| Formula | Symmetry | Theory | Result | experiment |
|---|---|---|---|---|
| CO2 | Pa-3 | HSE06 | calculated smallest valence-to-conduction band separation at the same k-point 8.73 eV | - |
| cubic NaAg | Fm-3m | r2SCAN+rVV10 | magnetization M 0.00 μB/atom | - |
| trigonal Li10Ca2Te3Se4(01-12) | P-3m1 | r2SCAN+rVV10 | surface energy σ 0.49 J m-2 | - |
| Y3Ga5O12 | Ia-3d | HSE06 | mean atomic volume 11.6 Å³/atom | volume 11.55 Å³/atom (diffraction) |